Calculated properties

KTaS5 (space group P21/c)
functional: HSE
theoretical largest Eg near the Fermi energy: 2.427 eV
theoretical electronic gap between occupied and empty levels: 2.427 eV

Gd₂O₃ (space group Ia-3)
functional: HISS
theoretical largest Eg near the Fermi energy: 5.794 eV
theoretical electronic gap between occupied and empty levels: 5.794 eV
maximum spin magnetic moment on a single atom: 6.929 μ_B
observed: band gap = 5.6 eV

Zn₃S₂Se (space group Pm), cadmium incorporated on the zinc sublattice (site 4 of 6), 1 of 12 replaced
functional: LDA
theoretical largest Eg near the Fermi energy: 1.342 eV
theoretical electronic gap between occupied and empty levels: 1.342 eV

PbSn₄Te₅ (space group C2/m), silver incorporated on the tin sublattice (site 2 of 2), 1 of 12 replaced
functional: r²SCAN
theoretical largest Eg near the Fermi energy: 0.335 eV
theoretical electronic gap between occupied and empty levels: 0.000 eV

ScAgZrS₄ (space group Imma), chlorine incorporated on the sulfur sublattice (next to 1 Ag, 2 Sc and 1 Zr), 1 of 16 replaced
functional: r2SCAN+rVV10
theoretical largest Eg near the Fermi energy: 0.949 eV
theoretical electronic gap between occupied and empty levels: 0.000 eV

ordered Mg₀.₁₂₅Cd₀.₁₂₅Zn₀.₇₅S (space group P-42m), bismuth incorporated on the zinc sublattice (site 1 of 3), 1 of 12 replaced
functional: DD-RSH-CAM
remark: doubtful: the run may have ended in a false, metastable or unconverged electronic or spin state
theoretical largest Eg near the Fermi energy: 2.074 eV
theoretical electronic gap between occupied and empty levels: 0.000 eV

In₂GaSe₃ (space group C2/m), silicon incorporated on the gallium sublattice, 1 of 6 replaced
functional: rVV10
theoretical largest Eg near the Fermi energy: 0.568 eV
theoretical electronic gap between occupied and empty levels: 0.000 eV

Na₂Li₂IrO₄ (space group C2/m), neutral missing oxygen atom (3-fold site), supercell of 27 atoms
functional: HISS
remark: doubtful
theoretical largest Eg near the Fermi energy: 2.197 eV

Ag₂HPO₄ (space group P3₁12), platinum incorporated on the silver sublattice (5-fold site), 1 of 6 replaced
functional: DD-r2SCANH
remark: doubtful
theoretical largest Eg near the Fermi energy: 2.299 eV

SnSSe (space group P6₃mc)
functional: HSE06+D3(BJ)
theoretical largest Eg near the Fermi energy: 1.505 eV
theoretical electronic gap between occupied and empty levels: 1.505 eV
observed: SnSSe (alloy, P-3m1): band gap = 1.59 eV (nanostructure, diffuse reflectance)

scheelite-type YVO4 (space group I41/a), Ce substituting for Y, 12.5% Ce
functional: vdW-DF2
theoretical largest Eg near the Fermi energy: 2.748 eV
theoretical electronic gap between occupied and empty levels: 0.000 eV
observed: undoped YVO4 (I41/amd): band gap = 3.5 eV (host of activated phosphor)

BaCu2SnSe4 (space group Ama2)
functional: r²SCAN
theoretical largest Eg near the Fermi energy: 0.760 eV
theoretical electronic gap between occupied and empty levels: 0.760 eV
observed: band gap = 1.72 eV (powder)

ordered CdSe₀.₅Te₀.₅ (space group P3m1), bismuth incorporated on the cadmium sublattice (next to 1 Se and 3 Te), 1 of 16 replaced
functional: HSE
theoretical largest Eg near the Fermi energy: 1.092 eV
theoretical electronic gap between occupied and empty levels: 0.000 eV

Ni3V2O8 (space group Cmce), Pd substituting for Ni (site 1 of 2), 1 in 6
functional: rMS-RPBEl
remark: doubtful: the run may have ended in a false, metastable or unconverged electronic or spin state
theoretical largest Eg near the Fermi energy: 0.293 eV
theoretical electronic gap between occupied and empty levels: 0.222 eV
observed: undoped Ni3V2O8 (Kagome staircase, Cmce): band gap = 2.29 eV (single crystal, 300 K, optical absorption)

PbB2ZrO6 (space group R-3)
functional: HISS
theoretical largest Eg near the Fermi energy: 6.090 eV
theoretical electronic gap between occupied and empty levels: 6.090 eV

Ga₃NAs₂ (space group C222₁)
functional: DD-r2SCANH
theoretical largest Eg near the Fermi energy: 1.090 eV
theoretical electronic gap between occupied and empty levels: 1.090 eV